Computed values

| crystal | space group | system | observed | functional | remark | result |
|---|---|---|---|---|---|---|
| KLaSn₂O₆ | P4/mmm | - | - | PBEsol | - | calculated E_gap 0.86 eV |
| rock-salt ZrN | Fm-3m | (001) surface, 6.8 Å film | - | r2SCAN+rVV10 | doubtful: it includes the strain energy of another functional's geometry | surface energy γ 1.84 J/m^2 |
| W₃VS₈ | Pmm2 | neutral vanadium-on-W antisite defect (site 2 of 3), 24-atom cell, from the pure elements | - | rev-vdW-DF2 | doubtful: it includes the strain energy of another functional's geometry | formation energy -0.09 eV |
| GeAs₅Te₉ | P1 | close pair | - | rVV10 | - | shortest Ge···Ge pair distance d_min 3.880 Å |
| CoCuAl | P3m1 | (11-20) surface, 4.0 Å film | - | PBE | - | work function φ 4.30 eV |
| MnFe | - | (101)-cut slab, about 8 Å thick ({111} on the underlying cubic axes), with Pt for the outermost Mn | - | PW91 | doubtful: the cells may be in different spin or electronic states, so their differences needn't come from the stated change | net magnetization 0.54 μB/atom |
| Bi₂O₂Se (bismuth oxyselenide) | I4/mmm | - | volume = 18.49 Å³/atom (diffraction) | SevenNet-0 (machine-learned potential) | - | average volume per atom 19.1 Å3/atom |
| rock-salt columbium carbide | - | - | volume = 11.16 Å³/atom (diffraction) | LAK | - | average volume per atom 11.5 Å3/atom |
| Hg₂SSe | P3m1 | (11-20)-oriented surface, 6.4 Å film | - | PBE+D3 | doubtful: it includes the strain energy of another functional's geometry | surface energy γ 0.32 J/m^2 |
| Mg₂CdZnO₄ | P4mm | (110)-oriented surface, 4.4 Å film | - | PBE | - | IP 4.87 eV |
| Ga₄TeSe₂S | P2/m | - | - | PBE+D3(BJ) | - | a-axis length 6.580 Å; lattice parameter b 3.822 Å; lattice parameter c 16.07 Å; calculated density 4.903 g cm⁻³; mean nearest-neighbour (NN) spacing 2.460 Å; conventional-cell β 90.70 deg |
| orthorhombic calcium dichloride | Pnnm | substitutional Br on the Cl site (Br_Cl), 1 in 16 | - | r2SCAN | - | a-axis length 6.262 Å; lattice parameter b 6.520 Å; lattice parameter c 4.169 Å; mean distance between the dopant and its 3 nearest neighbours 2.870 Å; relative change in mean atomic volume 0.675 % |
| K₂S (dipotassium monosulfide) | Fm-3m | (111)-oriented surface, 4.3 Å film | - | PW91 | doubtful: it includes the strain energy of another functional's geometry | surface energy γ 0.17 J/m^2 |
| Ru (elemental ruthenium) | Cmcm | - | Ru (P63/mmc): product of resistivity and mean free path = 5.06 10⁻¹⁶ Ω m² (film, by Fuchs' model, Fuchs-Sondheimer fit of resistivity against thickness) | vdW-DF-cx | - | density of states N(E) averaged over approximately EF ± 0.4 eV 0.810 states/eV per atom; unscreened plasma energy averaged over polarisation directions 8.959 eV; direction-averaged ρλ 4.541 10⁻¹⁶ Ω m² |
| Ti₂GaSeS₂ | C2 | - | - | PBEsol | - | density of states N(E) averaged over approximately EF ± 0.2 eV 0.650 states/eV per atom |
| InS (indium(II) sulfide) | C2/m | 2D sheet, 1 layer | - | PBE+D3(BJ) | - | average electron effective mass 0.39 mₑ |